Simulation summary

SnNiNa₂O₄ (P2/m), ferromagnetic alignment; PBEsol; net magnetic moment μ 0.25 μ_B/atom
ordered Hf₀.₂₅Zr₀.₇₅P (P3̄m1), P3̄m1 atomic arrangement with 5% mixed pairs; PET-OMAD-S (machine-learned potential); energy per atom referenced to the P3m1 atomic arrangement 0.503 meV atom⁻¹
V₂MgSe₄ (Fd3̄m); PBEsol; volume per atom 21.6 Å³ per atom
InZn₄Cu₅ (P4/mmm), -0.8% axial strain in the [110] direction; r2SCAN; near-Fermi-level density of states (DOS, window half-width ≈ 0.2 eV) 0.218 states/eV per atom; strain energy per atom 0.307 meV atom⁻¹; uniaxial stress (+ tensile, − compressive) -1.222 GPa
BiCu₂In₂Sb (P4̄m2); MS-B86bl (remark: doubtful: the k-mesh, or the interpolation on it, may be too coarse); near-Fermi-level density of states (DOS, window half-width ≈ 0.2 eV) 0.505 states/eV per atom
Cr₂AgScO₈ (I4̄m2), P = 12 GPa; PBEsol (remark: doubtful: the gap is so narrow that the bands may be inverted); electron band mass 1.20 m_e
C₇H₇Cl₂CuN₇ (P1̄); PBEsol+SOC; net magnetic moment μ 0.04 μ_B/atom
CuBC4N4 (P-43m), -1% biaxial strain in the (110) plane; r2SCAN; volume per atom 15.6 Å³ per atom
Bi₂Ag₂NaRb₃ (Pm); DSH; calculated direct gap E_g,dir 1.411 eV
bcc Fe, +2% (110) biaxial strain; OFR2 (remark: doubtful); strain energy per atom 9.286 meV atom⁻¹
SnIn₃Ag₂ (C2/m); PBEsol; enthalpy of formation 0.04 eV/atom
ScB₃N₄ (P4̄3m); SCAN; calculated direct gap E_g,dir 3.923 eV
In₄AuAgYb₂ (Amm2); HSE06 (remark: doubtful); near-Fermi-level density of states (DOS, window half-width ≈ 0.2 eV) 0.252 states/eV per atom
Zn₄Cu₃Mn (P4/mmm), -1.5% (100) biaxial strain; r2SCAN (remark: doubtful); volume per atom 12.9 Å³ per atom
Cu₂Sc₂Ba₃O₅S₂ (I4/mmm), under biaxial strain of +1% in the (110) plane, other dimensions fixed; r2SCAN; calculated band-gap energy 2.02 eV; vs lab value: unstrained Cu2Sc2Ba3O5S2 (I4/mmm): band gap = 3.24 eV (powder, diffuse reflectance)
PdSe2 (Pa-3); HSE12; near-Fermi-level density of states (DOS, window half-width ≈ 0.4 eV) 0.395 states/eV per atom
In₆S₇ (P2₁/m), -0.75% (010) biaxial strain; r2SCAN; strain energy per atom 0.782 meV atom⁻¹; average in-plane normal stress (+ tensile, − compressive) -0.633 GPa
Mn₂MgSSe₂ (Imm2); PBEsol (remark: not the ground state); Debye temperature derived from elastic moduli 225.1 K; harmonic average of the effective mass of holes over crystal directions 0.309 m_e
Pb₃S₂Te (P3̄m1), P3̄m1 atomic arrangement with 17% mixed pairs; LDA (remark: doubtful: it includes the strain energy of another functional's geometry); E_rel (reference: P3̄m1 ordering, 33% unlike pairs) 1.211 meV atom⁻¹
Ti2Pt3 (Immm); PET-MAD-S 1.6 (machine-learned potential); isotropic shear modulus μ (Hill approximation) 73.96 GPa; isotropic Young's modulus in the Voigt–Reuss–Hill (VRH) scheme 195.6 GPa; ν_VRH 0.323; speed of sound (longitudinal, polycrystalline) 4.388 km/s; isotropic aggregate V_S 2.246 km/s; Debye temperature derived from elastic moduli 300.9 K
ilmenite-type SnZnO₃ (R3̄); r2SCAN (remark: doubtful); harmonic average of the effective mass of holes over crystal directions 2.652 m_e
Ti3Nb2V2N7 (R3m), at 10 GPa; GFN1-xTB (tight binding); volume per atom 8.0 Å³ per atom
PtNa₂C₆N₆ (P3̄1m); PBEsol; C33 37.96 GPa; C44 16.47 GPa; ν_VRH 0.304; speed of sound (longitudinal, polycrystalline) 3.535 km/s; isotropic aggregate V_S 1.874 km/s; Debye temperature derived from elastic moduli 242.1 K
ZrFeMnGe₂ (I4̄m2), P = 1.5 GPa; PBEsol; net magnetic moment μ 0.72 μ_B/atom